Task: estimate the DFT-PBE result for a (010) slab of SnSiO4 (space group Cmmm, #65) (9.7 Å film) (remark: doubtful: it includes the strain energy of another functional's geometry).
Answer: γ_surf 1.24 J m⁻²

Task: estimate the DFT-PBE result for a (11-20) slab of LiPd (space group P-6m2, #187) (8.2 Å film) (remark: doubtful: it includes the strain energy of another functional's geometry).
Answer: γ_surf 1.13 J m⁻²

Task: estimate the SevenNet-l3i5 (machine-learned potential) result for a (001) slab of alpha-MoSi2 (3.9 Å film).
Answer: γ_surf 1.25 J m⁻²

Task: estimate the DFT (r2SCAN) result for a neutral C vacancy (site 4 of 4) in GeSi9C4 (space group Cm) (42-atom cell, from the pure elements).
Answer: energy of formation 0.89 eV

Task: estimate the DFT (r2SCAN) result for a (11-20) slab of PbSiGe2 (space group P3m1, #156) (10.4 Å film).
Answer: ionisation energy 4.80 eV

Task: estimate the r2SCAN+rVV10 result for a 2D slab of GeSb2S2Te2 (space group R3m, #160) (2 layers).
Answer: energy of cleavage 0.31 J m⁻²

Q: What does DFT-PBEsol give for a (11-20) film of HgCdSe2 (about 9 Å thick, with Te for the outermost Se)?
A: The ionisation energy is 5.40 eV.

Q: What does vdW-DF-cx give for neutral Ga on the Sc site (Ga_Sc) (site 1 of 2) in Sc2InGaO6 (space group R3, #146) (40-atom cell, from the pure elements) (remark: doubtful: it includes the strain energy of another functional's geometry)?
A: The energy of formation is 4.55 eV.

Task: estimate the DFT (LDA) result for a (11-20) slab of Al2PAs (space group R3m, #160) (3.9 Å film).
Answer: ionisation energy 6.00 eV

Q: What does LAK give for a (010) slab of Sc4AlN5 (space group Immm, #71) (6.7 Å film)?
A: The ionisation energy is 3.90 eV.

Task: estimate the PBE+D3(BJ) result for a neutral vacancy on the Mo sublattice (V_Mo) (site 2 of 3) in Mo3ReS8 (space group Pmm2, #25) (24-atom cell).
Answer: density of electronic states g(E) within roughly 0.4 eV on either side of the Fermi level 0.371 states/eV per atom

Q: What does DFT-PBE give for a (001) slab of galena (PbS) (space group Fm-3m, #225) (5.9 Å film)?
A: The calculated band gap is 1.65 eV.
When bulk PbS (Fm-3m) is measured, the band gap is 0.41 eV (bulk).

Q: What does DFT (LDA) give for Bi2Te3 (space group R-3m, #166)?
A: The volume is 33.2 Å^3/atom.
In experiments on it, the volume is 33.95 Å³/atom (diffraction).

Task: estimate the DFT (LDA) result for a neutral Sb-on-As antisite in In4Sb3As (space group P-43m) (32-atom cell, from the pure elements) (remark: doubtful: it includes the strain energy of another functional's geometry).
Answer: energy of formation -0.08 eV

Q: What does DFT-PBEsol give for a (11-20) slab of CdHgSeTe (space group R3m, #160) (4.5 Å film)?
A: The electron affinity is 3.86 eV.

Task: estimate the DFT-PBEsol result for Mg6S2Se3Te (space group Pm, #6).
Answer: harmonic average of the effective mass of holes over crystal directions 0.528 m0

Q: What does r2SCAN+rVV10 give for WMo3Te4SSe3 (space group Pm, #6)?
A: The volume is 23.3 Å^3/atom.

Task: estimate the TPSS result for a neutral vacancy on the Al sublattice (V_Al) in AlGa3N4 (space group P3m1, #156) (32-atom cell, from the pure elements) (remark: doubtful: it includes the strain energy of another functional's geometry).
Answer: energy of formation 8.71 eV

Q: What does MACE-MPA-0 (machine-learned potential) give for a neutral Ta vacancy (site 1 of 2) in ZrTa4C5 (space group C2/m) (30-atom cell, from the pure elements)?
A: The energy of formation is 4.45 eV.

Task: estimate the rev-vdW-DF2 result for Pb4Te3Se (space group Pm-3m, #221) (remark: doubtful: it includes the strain energy of another functional's geometry).
Answer: enthalpy of mixing ΔH_mix from the Fm-3m end members PbSe and PbTe 24.44 meV atom⁻¹

Q: What does AM05 give for a F-on-H substitution (F_H) in AcH2 (space group Fm-3m, #225) (1 in 32)?
A: The density of electronic states g(E) within roughly 0.4 eV on either side of the Fermi level is 0.298 states/eV per atom.

Task: estimate the DFT-PBE result for the (001) surface of KMnS2 (space group C2/c) (4.9 Å film).
Answer: electron affinity 4.26 eV

Task: estimate the DFT-PBE result for SrPbTiSnO6 (space group R3m, #160).
Answer: mass per unit volume 7.010 g/cc, mean distance to the closest neighbouring atom 2.130 angstrom, lattice parameter a 5.702 angstrom, c lattice constant 14.07 angstrom, average distance from Pb to its 3 nearest neighbors 2.664 angstrom and average distance from Sr to its 3 nearest neighbors 2.791 angstrom

Q: What does DFT-PBEsol give for a (11-20) slab of MgZn2O3 (space group P3m1, #156) (6.5 Å film)?
A: The mean distance to the closest neighbouring atom is 1.901 angstrom, the distance between the top and bottom atomic planes of the slab is 4.879 angstrom and the shortest interatomic contact is 1.847 angstrom.

Q: What does rSCAN give for a neutral vacancy on the Mg sublattice (V_Mg) in Li2Mg (space group Cmcm, #63) (36-atom cell, Li-rich) (remark: doubtful: it includes the strain energy of another functional's geometry)?
A: The energy of formation is 0.54 eV.

Q: What does DFT-PBE give for a Sb-on-Nb substitution (Sb_Nb) in a sheet of NbTe2 (1 in 12)?
A: The substitutional energy is 1.99 eV.

Q: What does PET-OMat-S (machine-learned potential) give for spinel CdAl2S4 (space group Fd-3m)?
A: The longitudinal sound speed in the polycrystalline material is 5.815 km/s, the transverse sound velocity v_t of the polycrystalline aggregate is 2.885 km/s and the θ_D from elastic constants is 355.7 K.

Q: What does DFT (r2SCAN) give for a (001) slab of Fe2As (space group P4/nmm, #129) (17.3 Å film) (remark: doubtful: it includes the strain energy of another functional's geometry)?
A: The γ_surf is 0.52 J m⁻².

Q: What does GLLB-SC give for a 2D slab of GeTiO3 (space group R-3, #148) (2 layers)?
A: The harmonic average of the effective mass of holes over crystal directions is 0.754 m0.

Task: estimate the MACE-MPA-0 (machine-learned potential) result for a (001) slab of Pd2Au (space group Cmcm, #63) (7.9 Å film).
Answer: γ_surf 1.36 J m⁻²

Q: What does DFT (r2SCAN) give for MgSnGeO5 (space group Amm2, #38)?
A: The lattice parameter a is 9.958 angstrom, the length of lattice vector b is 3.800 angstrom, the c lattice constant is 9.980 angstrom, the mass per unit volume is 5.200 g/cc, the mean distance to the closest neighbouring atom is 1.931 angstrom and the average distance from Ge to its 6 nearest neighbors is 1.943 angstrom.

Q: What does vdW-DF-cx give for NiAl3 (space group R-3m, #166)?
A: The density of electronic states g(E) within roughly 0.4 eV on either side of the Fermi level is 0.348 states/eV per atom.